Task: estimate the r2SCAN result for Ca<sub>3</sub>WO<sub>6</sub> in C2/m (-1.5% uniaxial strain along [100]).
Answer: unit cell dimension a 9.570 Å, b lattice parameter 5.718 Å, c-axis length 5.653 Å, ρ<sub>calc</sub> 5.123 g/cm3, mean nearest-neighbor separation 2.036 Å and minimum first-shell distance around O 1.919 Å

Q: What does PET-OMat-S (machine-learned potential) give for TaMoVCrC<sub>2</sub> in P4mm (+2% uniaxial strain along [110], other dimensions held) (remark: without LO-TO splitting)?
A: The highest-frequency Γ mode without LO–TO splitting is 652 cm^-1.

Task: estimate the r2SCAN+rVV10 result for LaCoGe in P4/nmm.
Answer: atomic volume 20.7 Å3/atom
When it is measured, the volume is 20.60 Å³/atom (diffraction).

Q: What does r2SCAN give for Ga<sub>5</sub>PAs<sub>4</sub> in I-4?
A: The E<sub>form</sub> is -0.47 eV atom⁻¹.

Q: What does HSE06 give for SnGeSeTe in R3m (-1.5% biaxial strain in the (0001) plane)?
A: The computed lowest direct bandgap is 0.709 eV.

Q: What does GFN1-xTB (tight binding) give for BGaAl<sub>3</sub>As<sub>5</sub> in Imm2?
A: The lowest ω<sub>opt</sub>(Γ) (< 0 if imaginary) is 23.45 cm^-1.

Task: estimate the mBEEF result for GaAlAsSb in P3m1 (-3.6% biaxial strain in the (0001) plane).
Answer: elastic strain energy 37.25 meV per atom and mean in-plane stress σ<sub>∥</sub> (positive = tensile) -6.589 GPa

Task: estimate the PBEsol result for stannite-type Cu<sub>2</sub>ZnSnS<sub>4</sub> (remark: without LO-TO splitting).
Answer: highest-frequency Γ mode without LO–TO splitting 343 cm^-1
In experiments on Cu2ZnSnS4 (I-4), the highest zone-centre phonon is 352 cm⁻¹ (single crystal, polarised Raman scattering).

Task: estimate the PBEsol result for LiF in P6<sub>3</sub>/mmc (remark: without LO-TO splitting).
Answer: highest-frequency Γ mode without LO–TO splitting 429 cm^-1
Measurements on LiF (Fm-3m) find a highest zone-centre phonon of 305.2 cm⁻¹.

Q: What does r2SCAN give for Cu3AsSe4 in P-43m (at 1.5 GPa)?
A: The electronic density of states near the Fermi level (within about 0.2 eV) is 0.343 states/eV per atom.

Task: estimate the r2SCAN result for CdZn<sub>2</sub>SeTe<sub>2</sub> in P2 (-1.2% uniaxial strain along [010]).
Answer: atomic volume 25.7 Å3/atom

Q: What does r2SCAN give for GaAl<sub>4</sub>N<sub>2</sub>As<sub>3</sub> in R3m (-0.75% biaxial strain in the (0001) plane)?
A: The strain perpendicular to the (0001) plane is 0.334 %.